When Al2GeSiO7 (Cm) (biaxially strained by +1% in the (001) plane) is calculated with SevenNet-0 (machine-learned potential), the energy relative to the unstrained cell is 1.536 meV/atom and the mean in-plane stress, positive in tension is 2.241 GPa. When a sheet of GeSe (+0.75% uniaxial strain along a shortest lattice vector) is calculated with HSE06@PBE, the electron affinity is 3.20 eV. We ran GW (G0W0@PBE) on cubic cadmium(II) fluoride (uniaxial strain ∥ [110]: -1.5%) and found that its calculated band gap is 5.43 eV. As measured, unstrained CdF2 (cubic fluorite, Fm-3m) has a band gap of 8.0 eV. We ran LDA+U on Sn2TiSiO8 (P-1) (remark: doubtful) and found that its electron effective mass is 1.19 m_e. When MoPt (P-6m2) (-1% biaxial strain in the (0001) plane) is calculated with MEAM (force field), the energy relative to the unstrained cell is 6.063 meV/atom and the mean in-plane stress, positive in tension is -6.388 GPa. When Sr3CuFe2O6 (P4/mmm) (-1.6% biaxial strain in the (001) plane) is calculated with DFT (PBEsol), the lattice constant a is 3.793 Å, the lattice constant c is 10.53 Å, the density is 5.856 g/cm³, the mean distance to the nearest neighbour is 2.060 Å, the shortest distance from O to its first shell of neighbours is 1.896 Å and the longest distance from O to its first shell of neighbours is 1.897 Å. We ran DFT-LDA on NiSi2 (Fm-3m) (remark: without LO-TO splitting) and found that its highest zone-center phonon is 343 cm-1. We ran DFT (r2SCAN) on cubic potassium hexachlorotellurate (at 4 GPa) and found that its electron effective mass is 0.44 m_e. We ran DFT (PBE) on Eu2OTe (R-3m) (uniaxial strain ∥ [11-20]: +2.4%) and found that its mean Fermi velocity is 1.436 10⁵ m/s, its largest spin moment on one atom is 6.601 μB, its energy relative to the unstrained cell is 1.567 meV/atom and its uniaxial stress, positive in tension is 0.893 GPa. We ran r2SCAN+D3(BJ) on Ti4HfS3Se7 (P3m1) (biaxially strained by -1.2% in the (0001) plane) and found that its strain normal to the (0001) plane is 0.636 %. We ran DFT (PBEsol) on AlInP2 (P-4m2) and found that its calculated band gap is 1.50 eV. In experiments on Al0.5In0.5P (alloy, F-43m), the smallest direct gap is 2.69 eV (film, 5 K). When KNa2Mn2F7 (I4/mmm) is calculated with DFT (r2SCAN), the calculated gap between filled and empty bands at the mesh's k-points, which can be wider than the band gap (0 if under 0.1 eV) is 2.85 eV. We ran DFT-LDA on osmium (Os) (P63/mmc) and found that its density of states within about 0.2 eV of the Fermi level is 0.569 states/eV per atom and its mean Fermi velocity is 8.084 10⁵ m/s. We ran r2SCAN+rVV10 on wurtzite indium(III) nitride and found that its shear modulus (Hill average) is 55.61 GPa, its Young's modulus (Hill average) is 147.6 GPa, its elastic constant C11 is 223.8 GPa, its elastic constant C12 is 113.3 GPa, its elastic constant C13 is 94.28 GPa and its elastic constant C33 is 230.4 GPa. In the lab, InN (P63mc) shows a C12 of 104 GPa (298 K). In the lab, InN (P63mc) shows a C11 of 225 GPa (film, grazing-incidence inelastic x-ray scattering), a C13 of 108 GPa (film, grazing-incidence inelastic x-ray scattering) and a C33 of 265 GPa (film, grazing-incidence inelastic x-ray scattering). We ran DFT (PBE) on TiNbN2 (P4/mmm) (+0.75% biaxial strain in the (001) plane) and found that its volume is 10.3 Å³/atom. When NbLa3O7 (Cmcm) (biaxially strained by -1.2% in the (001) plane) is calculated with DFT (PBEsol), the volume is 14.4 Å³/atom. Experiment gives unstrained NbLa3O7 (Cmcm) a volume of 15.01 Å³/atom (diffraction). When AlPtCoTi (Pmmm) is calculated with DFT (PBEsol), the formation energy is -0.68 eV/atom. We ran DFT (PBEsol) on GaTl2ScSe4 (P2/m) and found that its volume is 24.6 Å³/atom. We ran DFT (PBEsol) on NbTaC (P3m1) (biaxially strained by -0.75% in the (0001) plane) and found that its density of states within about 0.2 eV of the Fermi level is 0.296 states/eV per atom, its energy relative to the unstrained cell is 2.767 meV/atom and its mean in-plane stress, positive in tension is -4.178 GPa. We ran hybrid DFT (HSE06) on In2AlN3 (Immm) and found that its calculated band gap is 2.00 eV. We ran SevenNet-0 (machine-learned potential) on Sn2NiAg5 (Pm) and found that its shear modulus (Hill average) is 8.90 GPa, its Young's modulus (Hill average) is 25.73 GPa, its Poisson's ratio (Hill average) is 0.445, its longitudinal speed of sound in a polycrystal is 3.082 km/s, its transverse speed of sound in a polycrystal is 0.971 km/s and its elastic Debye temperature is 124.8 K. When Si3C2Ge (P3m1) is calculated with PET-OMat-S (machine-learned potential) (remark: doubtful: it includes the strain energy of another functional's geometry), the formation energy is 0.14 eV/atom. When Al2PAs (P3m1) is calculated with hybrid DFT (HSE06), the calculated smallest direct gap is 2.559 eV. We ran rSCAN on TaSbO5 (I4mm) and found that its electron effective mass is 0.94 m_e. We ran GW (G0W0@PBE) on lithium hexafluorohafnate (Li2HfF6) (P-31m) and found that its calculated smallest direct gap is 11.66 eV. When ZrBaCs2S4 (P-3m1) is calculated with DFT (PBE), the volume is 31.4 Å³/atom. When Lu2Se3 (R-3c) is calculated with DFT (r2SCAN), the hole mass (harmonic mean over directions) is 0.411 m_e. We ran LAK on beta-tin(IV) nitride (P63/m) and found that its calculated smallest direct gap is 0.585 eV. As measured, Sn3N4 (γ, spinel, Fd-3m) has a band gap of 1.6 eV (direct, approximate). We ran DFT (PBEsol) on Pt2TiCu9 (P4/mmm) (on the lattice of Pt2NiCu9) and found that its mean distance to the nearest neighbour is 2.558 Å and its mean distance from the Ti site to its 12 nearest neighbours is 2.562 Å. When Cs2AgBiBr6 (P4/mmm) is calculated with DFT (PBEsol), the volume is 35.9 Å³/atom. We ran GFN1-xTB (tight binding) on ZrSi4C3Ge2 (R3m) (at 9 GPa) (remark: doubtful: this method may have relaxed the cell to another structure than the given one) and found that its volume is 14.9 Å³/atom. We ran HSE06@PBE on HgZn3S4 (Pm) (at 4.5 GPa) and found that its calculated band gap is 2.42 eV.